DFT results

When ZnTeO4 [P2/c, #13] ((010) biaxial strain, ε = +3.6%) is calculated with HSE (remark: without LO-TO splitting), the ω_max(Γ) is 774 1/cm.
When LuWO4 [P2/c] (+2.4% biaxial strain in the (010) plane) is calculated with r²SCAN (remark: without LO-TO splitting), the ω_max(Γ) is 813 1/cm.
We ran r²SCAN on FeTl3 [P4_2/mnm, #136] and found that its magnetization M is 0.66 μB/atom.
When TaTiRh4Al6 [I4/mmm] is calculated with mBEEF, the ΔH_f is -0.98 eV atom⁻¹.
When L12 TiPt3 [Pm-3m, #221] (-1% [111] uniaxial strain) is calculated with HSE, the electronic density of states near the Fermi level (within about 0.2 eV) is 0.204 states/eV per atom, the average v_F is 3.714 10⁵ m/s, the strain energy E_s is 1.867 meV per atom and the uniaxial stress σ (positive in tension) is -4.000 GPa.
We ran r²SCAN on MgRuPdIn [F-43m] (-2.4% biaxial strain in the (111) plane, other dimensions held) and found that its average nearest-neighbor distance is 2.688 angstrom, its shortest In nearest-neighbour distance is 2.692 angstrom and its largest In–ligand distance in the first coordination shell is 2.740 angstrom.
We ran rVV10 on Pb3Sb2S4Te2 [R-3m, #166] and found that its ΔH_f is -0.48 eV atom⁻¹.
When ordered InP0.5As0.5 [R3m, #160] is calculated with r²SCAN, the theoretical density is 5.140 g/cm³, the average nearest-neighbor distance is 2.586 angstrom, the lattice constant a is 4.247 angstrom, the unit-cell parameter c is 41.63 angstrom and the mean bond length between the As site and its 4 nearest neighbours is 2.625 angstrom.
When Y6P3Te2S [C2/m, #12] is calculated with optB88-vdW, the electronic density of states near the Fermi level (within about 0.4 eV) is 0.353 states/eV per atom and the ΔE_mix vs. R-3m Y2PTe and R-3m Y2PS is 30.57 meV per atom.
When ordered Rb0.5Na0.5BeP [P4mm, #99] is calculated with r²SCAN, the lowest ω_opt(Γ) (< 0 if imaginary) is 94.35 1/cm.
When Ag2InSnSb2 [Cm, #8] is calculated with GGA-PBEsol (remark: doubtful: the k-mesh, or the interpolation on it, may be too coarse), the electronic density of states near the Fermi level (within about 0.4 eV) is 0.401 states/eV per atom and the highest Gamma-point phonon wavenumber of the calculated cell is 158.7 1/cm.
When Co4SbAs3S4 [P1, #1] is calculated with GGA-PBEsol, the mean atomic volume is 14.4 Å3/atom.
When delta-tungsten mononitride [P-6m2, #187] is calculated with SCAN+rVV10, the electronic density of states near the Fermi level (within about 0.4 eV) is 0.510 states/eV per atom.
When Co2RhNi3Sc6 [Immm, #71] is calculated with SevenNet-l3i5 (machine-learned potential) (remark: without LO-TO splitting), the ω_max(Γ) is 281 1/cm.
We ran HSE03+SOC on ordered Rb2S0.5Se0.5 [P4/mmm, #123] and found that its electron effective mass is 0.34 m_e.
When Cd4Zn3S6Se [R3m, #160] (at 1 gigapascals) is calculated with HSE, the calculated band gap E_g is 1.75 eV.
When ScPbO2Cl [I4mm, #107] is calculated with r²SCAN, the calculated E_g^dir is 3.426 eV.
When RePt8 [I4/mmm, #139] is calculated with GGA-PBEsol, the electronic density of states near the Fermi level (within about 0.2 eV) is 1.249 states/eV per atom.
When LaAuSO2 [P2_1, #4] is calculated with GW (G0W0 from PBE), the calculated E_g^dir is 2.783 eV.
When ScRuNiIn [F-43m, #216] is calculated with GGA-PBEsol, the calculated band gap E_g is 0.00 eV.
When platinum monoboride [P4/nmm, #129] is calculated with PET-OMAD-S (machine-learned potential) (remark: doubtful: it relaxed to a cell whose proportions differ from the given one's by over 8%), the mean atomic volume is 11.6 Å3/atom. In the lab, PtB (P63/mmc) shows a volume of 9.91 Å³/atom (diffraction).
When ordered Cd0.4Zn0.6S0.6Se0.4 [R3m, #160] is calculated with GGA-PBEsol, the C13 is 42.83 GPa, the C33 is 122.3 GPa, the C44 is 19.59 GPa, the Poisson's ratio ν_H in the Hill approximation is 0.337, the longitudinal wave velocity of the polycrystalline aggregate is 4.381 km/s and the transverse acoustic velocity v_T in polycrystalline form is 2.173 km/s.
When TaIrCoNi [I-4m2, #119] is calculated with MACE-MPA-0 (machine-learned potential), the ΔH_f is -0.35 eV atom⁻¹.
We ran GGA-PBEsol on ScNi5 [Cmmm, #65] (remark: without LO-TO splitting) and found that its ω_max(Γ) is 286 1/cm.